Simulation summary

crystal  space group  system  experiment  method  remark  result
antifluorite Na2S  Fm-3m  -1% biaxial strain in the (001) plane  -  rVV10  -  calculated VBM–CBM gap 2.34 eV
zinc blende cadmium sulfide  F-43m, cubic  biaxially strained by -2.4% in the (001) plane  unstrained CdS (sphalerite, F-43m): band gap = 2.4 eV  HSE06@PBE  -  calculated direct gap Eg,dir 1.986 eV
RuNbN2  P-6m2, hexagonal  -  -  DFT-PBEsol  -  near-Fermi-level density of states (DOS, window half-width ≈ 0.2 eV) 0.906 states/eV per atom; mean Fermi velocity ⟨vF⟩ 2.566 10⁵ m/s; orientationally averaged unscreened plasma frequency 4.263 eV; intraband plasma frequency ωp (E ∥ ab) 4.055 eV; free-carrier plasma energy in the c direction 4.650 eV; orientationally averaged ρλ figure of merit 8.321 10⁻¹⁶ Ω m²
1T-tin disulfide  -  -  highest zone-centre phonon = 339 cm⁻¹ (single crystal, room-temperature far-infrared reflectivity)  PBE+D3(BJ)  without LO-TO splitting  highest phonon wavenumber at q = 0 (without LO–TO splitting) 334 1/cm
LaGa2  P6/mmm, hexagonal  -  -  DFT-PBEsol  -  Debye temperature ΘD from the average sound velocity 335.9 K
cadmoselite (cadmium selenide)  -  at a pressure of 2 GPa  CdSe (P63mc) at ambient pressure: band gap = 1.7 eV (bulk)  HSE06@PBE  -  calculated direct gap Eg,dir 1.525 eV
4H-silver  -  initially P63/mmc  -  DFT-PBEsol  -  (ρλ)_c 8.773 10⁻¹⁶ Ω m²
Al2GaN3  Immm, orthorhombic  at the lattice parameters of Sc2GaN3  -  MACE-MPA-0 (machine-learned potential)  without LO-TO splitting  highest phonon wavenumber at q = 0 (without LO–TO splitting) 478 1/cm
MgZnSe2  P3m1  -  -  MS2  -  heat of formation -0.99 eV/atom
Hf2Cd  I4/mmm, tetragonal  -  a = 3.27, c = 11.88 Å (MoSi2 type)  DFT-PBEsol  -  mass density 12.43 g/cm³; average nearest-neighbor distance 3.033 Å; lattice constant a 3.037 Å; cell length c 13.60 Å; average nearest-neighbor distance at the 12-coordinate Cd site 3.126 Å
LaScAs2  P4/mmm  -  -  DFT-PBEsol  -  longitudinal sound velocity vl (polycrystalline) 4.922 km/s; polycrystalline transverse sound velocity 2.839 km/s; Debye temperature ΘD from the average sound velocity 322.5 K
Hf2Pd  I4/mmm, tetragonal  biaxially strained by +0.5% in the (001) plane  -  PBE+SOC  -  near-Fermi-level density of states (DOS, window half-width ≈ 0.2 eV) 0.584 states/eV per atom; mean Fermi velocity ⟨vF⟩ 4.844 10⁵ m/s